Calculated properties

MS-B86bl gives NaAg$_2$AlF$_6$ in R$\bar{3}$ a volume per atom of 13.4 Å³/atom.

rVV10 predicts that Pt$_3$S$_4$Te$_2$ in C2/m has a heat of formation of -0.38 eV/atom.

HSEsol predicts that RaMgPH in P3m1 (+1% biaxial strain in the (0001) plane) has a calculated electronic band gap of 2.56 eV.

HSE gives Mg$_2$RhAu$_4$ in I4/mmm a calculated electronic band gap of 0.00 eV.

GGA-PBEsol predicts that MgRuIrSn in F$\bar{4}$3m has a Debye temperature derived from elastic moduli of 389.1 K.

PBEsol+D3(BJ) predicts that PbMg$_4$Se$_5$ in Imm2 has an effective mass of electrons of 0.68 m0.

HISS+SOC gives Ba$_6$NaCd$_2$In$_3$ in Immm (+1% equibiaxial strain in (010)) a volume per atom of 40.3 Å³/atom.

GGA-PBEsol gives BaMgAu in P4/nmm a heat of formation of -0.54 eV/atom.

GGA-PBEsol predicts that Ni$_4$Ag in R$\bar{3}$m has a C13 of 114.6 GPa, a C33 of 329.9 GPa, a C44 of 62.27 GPa, a maximum site-projected spin moment of 0.685 Bohr magnetons, a Poisson's ratio (Voigt–Reuss–Hill average) of 0.325 and a v$_L$ (polycrystal) of 5.528 km/s.

B1WC predicts that Ca2CdSeO6 in R-3 has a volume per atom of 11.8 Å³/atom.

PET-OMat-S (machine-learned potential) predicts that Zr2TiPd2In3 in Amm2 (remark: without LO-TO splitting) has a highest-frequency Γ mode without LO–TO splitting of 193 cm^-1.

PET-OMAD-S (machine-learned potential) gives TiMo$_2$ in Cmmm a volume per atom of 15.3 Å³/atom.

HISS predicts that FrRb$_2$TaO$_4$ in I$\bar{4}$2m has a lowest zone-center optical phonon frequency (negative if imaginary) of -33.57 cm^-1.

SevenNet-0 (machine-learned potential) gives AgCu$_2$GaO$_4$ in I$\bar{4}$2m a lowest zone-center optical phonon frequency (negative if imaginary) of 59.01 cm^-1.

GGA-PBEsol gives Hf$_4$PdAl in I422 a lowest zone-center optical phonon frequency (negative if imaginary) of 61.78 cm^-1.

TM predicts that Mn$_2$FeOsSi$_8$ in I4/mmm has a heat of formation of -0.43 eV/atom.

LAK predicts that Ti$_6$PdPb in Pm$\bar{3}$ (remark: doubtful: the average over energy may be far from the value at the Fermi level itself, and can even change the other way) has a D(E) averaged from about 0.2 eV below to about 0.2 eV above E$_F$ of 0.885 states/eV per atom.

r²SCAN+D3(BJ) gives HfVSe$_2$Te$_2$ in P2/m a D(E) averaged from about 0.2 eV below to about 0.2 eV above E$_F$ of 0.323 states/eV per atom, a spin polarization around the Fermi energy of 48.90 % and a maximum site-projected spin moment of 1.711 Bohr magnetons.

r²SCAN predicts that Nb$_3$WO$_8$ in Pm$\bar{3}$m (uniaxially strained by +1.6% along [111]) has an a of 4.960 Å, a volumetric mass density of 8.040 g/cm3, an average nearest-neighbor distance of 2.117 Å, a d$_{min}$(W–first shell) of 2.101 Å, a maximum first-shell W–neighbour separation r$_{max}$ of 2.116 Å and an average transverse strain of -0.656 %.

rev-vdW-DF2 gives AlBN$_2$ in Pm a lowest zone-center optical phonon frequency (negative if imaginary) of 273.5 cm^-1, an average lattice thermal conductivity at 300 K of 67.42 W/mK and an orientation-averaged phonon thermal conductivity at 300 K for isotopically pure material of 68.17 W/mK.

PET-OMat-S (machine-learned potential) gives InGaP$_2$O$_8$ in C2 a K$_0$ of 15 GPa.

HSEsol gives CuCdAs in P63mc a K$_0$ of 71 GPa.

HSE predicts that ordered Sc$_{0.75}$Al$_{0.25}$N in Cmmm (-1% equibiaxial strain in (001)) has a calculated electronic band gap of 1.24 eV.

r²SCAN+rVV10 predicts that TiRu in Cmmm has a D(E) averaged from about 0.4 eV below to about 0.4 eV above E$_F$ of 0.789 states/eV per atom.

PET-OMat-S (machine-learned potential) gives Cd$_5$Hg$_2$S$_6$Se in Imm2 (uniaxially strained by +2% along [100]) (remark: without LO-TO splitting) a highest-frequency Γ mode without LO–TO splitting of 263 cm^-1.

MACE-MPA-0 (machine-learned potential) predicts that NaZr$_2$PTe$_2$ in R$\bar{3}$m (at the lattice parameters of NaZr$_2$AsTe$_2$) (remark: without LO-TO splitting) has a highest-frequency Γ mode without LO–TO splitting of 297 cm^-1.

GGA-PBEsol gives TiIrZn$_2$ in F$\bar{4}$3m a volume per atom of 14.1 Å³/atom.

RPA@PBEsol gives Heusler Co2MnGa in Fm-3m (remark: doubtful: it includes the strain energy of another functional's geometry) a heat of formation of -0.22 eV/atom. Experiment gives it a formation enthalpy of -120 kJ/mol, or -0.312 eV/atom (powder, 298 K, high-temperature direct synthesis calorimetry).

DFT-LDA gives In$_4$Bi$_3$P in P$\bar{4}$3m a heat of formation of 0.01 eV/atom.

MACE-MPA-0 (machine-learned potential) predicts that Ba$_3$In$_2$O$_6$ in I4/mmm (biaxially strained by +2% in the (110) plane, cell otherwise fixed) has a strain-induced change in total energy of 8.524 meV atom⁻¹ and a mean biaxial stress (tension positive) of 3.589 GPa.

r²SCAN gives Hf$_3$SnO$_8$ in P$\bar{4}$3m a lowest zone-center optical phonon frequency (negative if imaginary) of 111.9 cm^-1, a ⟨ε$_∞$⟩ of 4.729, an isotropically averaged refractive index n(λ → ∞) of 2.175 and an extraordinary minus ordinary refractive index of 0.000.

GGA-PBEsol predicts that Ag2ZnGeS3Te in No. 8 has a K$_0$ of 62 GPa.